compound & symmetry & system & functional & remark & result & experiment \\
\hline
As1 Fe3 & No. 221 & - & r²SCAN+rVV10 & doubtful & K$_{0}$ 161 GPa & - \\
In3 Ir1 & No. 136 & substitutional Hg on the In site (2-fold site), 1 of 24 replaced & hybrid DFT (HSE06) & - & density of states within about 0.4 eV of the Fermi energy 0.247 states/eV per atom & - \\
Ni2 Se2 Tl1 & No. 139 & - & DFT-PBEsol & - & volume 19 Å³/atom & volume = 20.04 Å³/atom (diffraction) \\
Bi3 In1 Sb2 Te9 & - & neutral Te vacancy defect (site 2 of 9) in a sheet, 30 atoms per supercell & hybrid DFT (HSE06) & - & distance between the outermost atomic planes 7.543 angstrom; average nearest-neighbor outward relaxation at the defect site 0.130 angstrom; largest displacement magnitude among host-lattice atoms 0.543 angstrom & - \\
Ge2 Mn1 V1 Zr2 & No. 115 & substitutional Cr on the Mn site, 1 of 4 replaced & r²SCAN+rVV10 & doubtful & density of states within about 0.4 eV of the Fermi energy 0.470 states/eV per atom; spin polarization P close to the Fermi level -1.33 %; total magnetic moment per cell 4.597 μ_B; maximum local spin moment 3.485 μ_B & - \\
As1 In2 Ti5 & No. 69 & - & DFT-PBEsol & - & calculated energy gap 0.0 eV & - \\
SnPtO4 & Cmmm & (010) surface, 6.6 Å film & hybrid DFT (HSE06) & - & calculated energy gap 1.0 eV & - \\
zirconium disulfide (ZrS$_{2}$) & No. 227 & - & DFT (r2SCAN) & - & formation energy from the elements -1.8 eV per atom & ZrS2 (α, P-3m1): formation enthalpy = -577.39 kJ/mol (298 K) \\
Al2 As4 Ba2 Mg1 & No. 12 & (010) facet, film 4.0 angstroms in thickness & hybrid DFT (HSE06) & - & valence band maximum below the vacuum level 3.9 eV & - \\
InBi & P4/nmm & Mn substituting for In, 1 in 16 & DFT (r2SCAN) & doubtful & energy of substitution 0.7 eV & - \\
C1 Ge1 V2 & No. 194 & - & DFT (r2SCAN) & - & calculated energy gap 0.0 eV & band gap = 0 eV (MAX phase, a metal, no gap) \\
C3 Mo1 Ti2 & No. 62 & substitutional Hf on the Ti site (site 1 of 2), 1 of 16 replaced & DFT-PBEsol & - & energy of substitution 0.3 eV & - \\
beta-selenium dioxide & No. 26 & substitutional vanadium on the Se site (site 2 of 2), 1 of 8 replaced & r²SCAN+rVV10 & - & calculated largest eigenvalue gap in the neighborhood of the Fermi level 1.960 eV; calculated energy gap between occupied and unoccupied states 1.960 eV & - \\
CdSnS2 & P63mc & (11-20) surface, 10.2 Å film & HISS & - & calculated energy gap 2.4 eV & - \\
tetragonal CsAgCl$_{2}$ & - & - & DFT-PBEsol & - & calculated energy gap 2.2 eV & CsAgCl2 (Cmcm): optical gap = 4.38 eV (powder, indirect, microcrystals grown with NaCl additive (Na/Ag = 0.5), Tauc plot) \\
Ba3 Na1 O6 Ru1 & No. 167 & - & hybrid DFT (HSE06) & not the ground state & a-axis lattice constant 10.11 angstrom; c-axis length 11.87 angstrom & a = 10.107, c = 11.872 Å (diffraction) \\
Cu2 Mo1 Ti3 & No. 123 & (110) facet, film 8.9 angstroms in thickness & hybrid DFT (HSE06) & - & density of states within about 0.2 eV of the Fermi energy 0.719 states/eV per atom & - \\
calcium tungstate (CaWO$_{4}$) & No. 88 & substitutional Ba on the Ca site, doped with 12.5% barium & hybrid DFT (HSE06) & - & calculated largest eigenvalue gap in the neighborhood of the Fermi level 5.881 eV; calculated energy gap between occupied and unoccupied states 5.881 eV & - \\
hexagonal Ti$_{3}$Sn & - & (0001) facet, film 7.0 angstroms in thickness & DFT (r2SCAN) & - & average nearest-neighbor distance 2.869 angstrom; extent of the slab's atomic coordinates along the surface normal 5.277 angstrom; shortest interatomic distance 2.847 angstrom & - \\
As4 Ga8 P1 Sb3 & No. 8 & neutral As vacancy defect (site 4 of 4), 32 atoms per supercell & hybrid DFT (HSE06) & - & calculated energy gap between occupied and unoccupied states 0.000 eV & - \\
Ac1 Na1 Pb2 S2 Se2 & No. 44 & - & DFT-PBEsol & - & direction-averaged hole mass m$_{h}$ (harmonic mean) 0.313 m0; energy relative to the composition-weighted average of NaAcPb$_{2}$S$_{4}$ and NaAcPb$_{2}$Se$_{4}$ in their I-4m2 forms 7.027 meV atom⁻¹ & - \\
In2GaAlTe4 & I-42m & (100) surface, 16.6 Å film & r²SCAN+SOC & doubtful: it includes the strain energy of another functional's geometry & surface energy γ 0.2 J m⁻² & - \\
Ba4 Ge2 O1 & No. 11 & substitutional Pb on the Ge site (site 1 of 2), 1 of 8 replaced & r²SCAN+SOC & - & density of states within about 0.4 eV of the Fermi energy 0.297 states/eV per atom & - \\
As3 Se4 & No. 166 & isolated sheet, 1-layer & HSE06+D3(BJ) & - & calculated energy gap 0.0 eV & - \\
Ba4 Ca3 Sr2 & No. 12 & - & DFT-PBEsol & without LO-TO splitting & top zone-centre optical mode 124 cm⁻¹ & - \\
Ga1 In2 Mg5 & No. 139 & (100) facet, film 11.1 angstroms in thickness & DFT (r2SCAN) & doubtful & density of states within about 0.2 eV of the Fermi energy 0.436 states/eV per atom & - \\
P4 Re3 & No. 2 & neutral P vacancy defect (next to 5 Re), 35-atom host supercell, Re-rich regime & hybrid DFT (HSE06) & doubtful: it includes the strain energy of another functional's geometry & ΔE$_{f}$ 2.5 eV & - \\
MgCdZn2TeSe3 & Pm & - & hybrid DFT (HSE06) & - & density 4.885 g/cc; average nearest-neighbor distance 2.549 angstrom; a-axis lattice constant 7.308 angstrom; cell parameter along the b axis 4.223 angstrom; c-axis length 14.14 angstrom; angle between the a and c axes of the conventional cell 100.0 ° & - \\
Au2 I4 Rb1 Tl1 & No. 23 & (010) facet, film 8.5 angstroms in thickness & r²SCAN+rVV10 & - & surface energy γ 0.2 J m⁻² & - \\
K2CdSn & Cmcm & Bi substituting for Sn, 1 in 8 & DFT-PBEsol & doubtful & total magnetic moment per cell 0.250 μ_B; maximum local spin moment 0.013 μ_B & - \\
scheelite-type SrMoO4 & I41/a & Ga substituting for Mo, 1 in 4 & PBEsol+U & - & calculated largest eigenvalue gap in the neighborhood of the Fermi level 3.250 eV; calculated energy gap between occupied and unoccupied states 0.000 eV & - \\
Cu4 Ni7 Pd1 Sn4 & No. 47 & - & DFT-PBEsol & - & formation energy from the elements -0.2 eV per atom & - \\